- MgZnO2 (11-20) (P3m1), 8.2 Å film: HSE06+D3(BJ) calculated VBM–CBM gap 3.70 eV [experiment: MgZnO2 (alloy, P63mc): band gap 4.5 eV (film)]
- TaNiAl2 (100) (I-4m2), 5.7 Å film: PBE average nearest-neighbor distance ⟨dNN⟩ 2.613 angstrom, film thickness measured between the outermost atomic centers 4.010 angstrom, minimum interatomic distance 2.558 angstrom
- Ga2NP (P3m1), Ga_P^0, 36-atom cell, from the pure elements: PET-OMAD-S (machine-learned potential) defect formation enthalpy ΔHf 1.82 eV
- In2GaAlO6 (P-6m2): PBEsol calculated widest DOS gap near the Fermi level EF 1.525 eV, calculated E_LUMO − E_HOMO 1.525 eV
- Re2WMoTe8 (Pm): PBE+D3(BJ) density 9.474 g cm⁻³, average nearest-neighbor distance ⟨dNN⟩ 2.698 angstrom, unit cell dimension a 6.297 angstrom, lattice constant b 3.418 angstrom, length of lattice vector c 13.68 angstrom, interaxial angle β in the conventional cell 95.23 deg
- HfSiC2 (11-20) (P3m1), 5.0 Å film: HSE06@PBE E_vac − E_VBM 3.98 eV
- Ga2AlAs3 (P3m1), V_As^0 (next to 4 Ga), 24-atom cell, from the pure elements: PET-OMat-S+D3(BJ) (machine-learned potential) defect formation enthalpy ΔHf 2.99 eV
- CoNi4Al2Si3 (Amm2): PBEsol atomic volume 11.1 A^3/atom
- Ge3Si5 (Amm2), V_Si^0 (site 3 of 4), under +1% of biaxial strain in the (100) plane ({110} on the underlying cubic axes), 32-atom cell, Ge-rich: PET-OMAD-S (machine-learned potential) defect formation enthalpy ΔHf 2.80 eV
- ZrSeTe (P3m1), sheet, 2 layers: r2SCAN density of electronic states g(E) within roughly 0.2 eV on either side of the Fermi level 0.181 states/eV per atom
- TaNbC2 (11-20) (P-6m2), 6.1 Å film: PBEsol surface energy γ 2.77 J/m2
- InScO3 (11-20) (P3m1), 8.4 Å film: PBEsol electron affinity 3.79 eV
- InGaSb2 (11-20) (P3m1), 8.9 Å film: PBE (remark: doubtful: it includes the strain energy of another functional's geometry) surface energy γ 0.29 J/m2
- W3MoB8 (P3m1): PBE density of electronic states g(E) within roughly 0.4 eV on either side of the Fermi level 0.289 states/eV per atom
- 2H-GaP (10-10), 10.1 Å film: PBE+D3(BJ) calculated VBM–CBM gap 1.46 eV [experiment: GaP (P63mc): band gap 2.19 eV (nanostructure, film, 10 K, photoluminescence excitation)]
- Ti2GeSi3 (C222), Ga_Si (site 1 of 3), 16.7% Ga: LDA density of electronic states g(E) within roughly 0.4 eV on either side of the Fermi level 0.461 states/eV per atom